marcasite-type iron diphosphide, (001) plane strained biaxially by +1.5% | DFT-HSE06 | calculated smallest direct gap 1.830 eV
Mg1 Te3 Zn2 (space group No. 156), (112̄0) plane strained biaxially by +1.6% | HSE06@PBE | calculated smallest direct gap 1.938 eV
Cl1 F1 Pb1 (space group No. 194), -1% strain applied along the [0001] axis | SCAN | calculated smallest direct gap 3.727 eV; vs measured: unstrained Cl1 F1 Pb1 (P4/nmm): optical gap 4.59 eV (single crystal, transmission edge)
rhombohedral molybdenum disulfide | HSE06@PBE | calculated smallest direct gap 2.337 eV
NaInGeS4 (space group P63) | PBE0 | calculated smallest direct gap 2.973 eV
S4 Se3 Zn7 (space group No. 160), (0001) plane strained biaxially by +2.4% | DFT-PBEsol | calculated smallest direct gap 1.289 eV
rock-salt barium oxide (space group No. 225) | GLLB-SC | calculated smallest direct gap 4.826 eV; vs measured: smallest direct gap 3.98 eV (NaCl type, single crystal, 2 K, direct gap at X point)
Cs3 O8 Ta1 (space group No. 121) | HSE06@PBE | calculated smallest direct gap 5.564 eV
ordered Sr₀.₅Ca₀.₅TiO₃ (space group No. 121) | DFT-PBE | calculated smallest direct gap 2.186 eV
Bi2 Ge1 Se1 Te3, sheet | SCAN | calculated smallest direct gap 0.904 eV
ordered Cd₀.₅Zn₀.₅Te (space group No. 160), +2% strain applied along the [112̄0] axis | GLLB-SC | calculated smallest direct gap 1.119 eV
wurtzite beryllium oxide, +2% strain applied along the [112̄0] axis | GW (G0W0@PBE) | calculated smallest direct gap 10.20 eV; vs measured: unstrained BeO (wurtzite, P63mc): band gap 10.59 eV
ScPb2TaO6 (space group Pmm2), -1% biaxial strain in the (001) plane | DFT-HSE06 | calculated smallest direct gap 3.749 eV
ordered Hf₀.₅Zr₀.₅O₂ (space group No. 7) | HSE03 | calculated smallest direct gap 5.188 eV
ordered CdSe₀.₅Te₀.₅ (space group No. 160), (0001) plane strained biaxially by -2% | DFT-PBEsol (remark: doubtful: the gap is so narrow that the bands may be crossed or inverted) | calculated smallest direct gap 0.072 eV
Hf1 O4 Sn1 (space group No. 65) | WC | calculated smallest direct gap 2.312 eV
ordered GaP₀.₅As₀.₅ (space group No. 156) | HSE06@PBE | calculated smallest direct gap 1.616 eV; vs measured: GaP0.5As0.5 (alloy, F-43m): smallest direct gap 2.04 eV (polycrystal, 1e+17 carriers per cm³, 300 K, electroreflectance)
α-quartz germanium dioxide, +2.4% (0001) biaxial strain, out-of-plane dimension fixed | DFT (LDA) | calculated smallest direct gap 3.307 eV; vs measured: unstrained GeO2 (hexagonal, quartz type, P3121): band gap 6.6 eV
Os1 Sb1 Se1 (space group No. 14), (001) plane strained biaxially by +1.6% | DFT-HSE06 | calculated smallest direct gap 1.998 eV
ordered In₀.₅Ga₀.₅AlO₃ (space group No. 8) | HSE06@PBE | calculated smallest direct gap 4.632 eV
ordered Hg₀.₁₂₅Mg₀.₈₇₅Te (space group No. 6) | RPBE | calculated smallest direct gap 1.534 eV
Cs2 La1 Lu1 S4 (space group No. 12) | HSE06@PBE | calculated smallest direct gap 3.265 eV
ordered SnGe₀.₅Si₁.₅N₄ (space group No. 6), (010) plane strained biaxially by -2% | DFT (LDA) | calculated smallest direct gap 2.262 eV
GeSn5N8 (space group Pm) | DFT-HSE06 | calculated smallest direct gap 1.702 eV